Within r2SCAN, D022 TaNi3 (-3.6% (001) biaxial strain) is found to have a density of states within about 0.2 eV of the Fermi level of 0.371 states/eV per atom, a mean Fermi velocity of 4.572 10⁵ m/s, an energy relative to the unstrained cell of 40.86 meV/atom and a mean in-plane stress, positive in tension of -15.90 GPa.
Within SG4, stannite-type copper zinc germanium sulfide is found to have a volume of 18.1 Å³/atom.
Within mBEEF, Ti3MoSi2 [Cmmm, #65] (remark: doubtful: it includes the strain energy of another functional's geometry) is found to have a formation energy of -0.52 eV/atom.
gadolinium indate [R-3c, #167] was studied in r2SCAN, where its electron effective mass equals 0.41 m_e.
Within PBEsol, CaMgY4O8 [Amm2, #38] (remark: doubtful: the cell and its end members may not have kept one structure) is found to have an energy of mixing from CaY2O4 and MgY2O4 in the Cmcm structure of 2.548 meV/atom.
Within HSE06, SrZrAu2 [P4/mmm, #123] is found to have a volume of 23.7 Å³/atom.
ordered AlAs0.4P0.6 [R3m, #160] was studied in PBEsol, where its volume equals 21.4 Å³/atom.
Ca2CuPtN [P4/mmm, #123] was studied in optB88-vdW, where its volume equals 17.8 Å³/atom.
Within PBEsol+DMFT, Co2Ir [P-6m2, #187] (remark: not the ground state) is found to have a largest lasting moment of a d shell in the paramagnet of 0.843 μB, a largest instantaneous moment of a d shell of 1.643 μB and a mass enhancement of the quasiparticles of 2.049.
TiAgSn [P63/mmc] was studied in r2SCAN+SOC, where its formation energy equals -0.07 eV/atom.
B2 MnPd [Pm-3m, #221] (+1.2% (001) biaxial strain) was studied in rev-vdW-DF2 (remark: not the ground state; doubtful), where its mean Fermi velocity equals 5.138 10⁵ m/s.
Cd2Zn3S2Te3 [R3m] (at 1 GPa) was studied in N12, where its theoretical smallest direct gap equals 0.269 eV.
ordered Ti0.5Zr0.5B [Amm2, #38] (same cell size and shape as TiTaB2) was studied in r2SCAN+rVV10, where its density of states within about 0.2 eV of the Fermi level equals 0.613 states/eV per atom, its mean Fermi velocity equals 3.545 10⁵ m/s, its Drude plasma energy (mean over directions) equals 4.975 eV and its resistivity times mean free path, ρλ (mean over directions) equals 9.014 10⁻¹⁶ Ω m².
Within HISS, PtCuZn [I4mm, #107] is found to have a volume of 13.4 Å³/atom.
Within HSE06, ordered MgSe0.5Te0.5 [R3m, #160] (ε_biax = -3.6% in the (0001) plane, all other strains zero) is found to have a theoretical smallest direct gap of 2.641 eV, an energy relative to the unstrained cell of 25.71 meV/atom and a mean in-plane stress, positive in tension of -4.080 GPa.
tetragonal rutile vanadium dioxide (P = 5 GPa) was studied in SevenNet-l3i5 (machine-learned potential), where its volume equals 10.1 Å³/atom. Measurements on VO2 (P42/mnm) at ambient pressure find a volume of 9.77 Å³/atom (diffraction).
Within PBEsol, Hf3VCN3 [Pmmm, #47] (same cell size and shape as Hf3TiCN3) is found to have a theoretical band gap of 0.00 eV.
Within r2SCAN, ordered MoSn1.5Si0.5 [Fmm2, #42] is found to have a density of 8.204 g/cm³, a mean distance to the nearest neighbour of 2.777 Å, a lattice constant a of 5.356 Å, a lattice constant b of 9.195 Å, a lattice constant c of 9.471 Å and a mean distance from the Si site to its 15 nearest neighbours of 3.212 Å.
C2BiSbO6 [R3m] was studied in rVV10, where its formation energy equals -1.32 eV/atom.
Within PET-OMat-S (machine-learned potential), Al5N2PAs2 [Cm, #8] is found to have a shear modulus (Hill average) of 56.45 GPa, a Young's modulus (Hill average) of 141.9 GPa, a Poisson's ratio (Hill average) of 0.257, a Vickers hardness (empirical estimate) of 8.524 GPa, a longitudinal speed of sound in a polycrystal of 7.111 km/s and a transverse speed of sound in a polycrystal of 4.068 km/s.
palladium was studied in WC, where its density of states within about 0.2 eV of the Fermi level equals 2.226 states/eV per atom and its mean Fermi velocity equals 2.933 10⁵ m/s.
Within rSCAN, Sr2Ca [I4/mmm, #139] is found to have a formation energy of 0.01 eV/atom.
Ag3Co4Si4 [I-43m] was studied in MS2, where its volume equals 14.3 Å³/atom.
Zr4RuCu [Cmmm, #65] (-0.5% (100) biaxial strain) was studied in HSE06, where its volume equals 19.0 Å³/atom.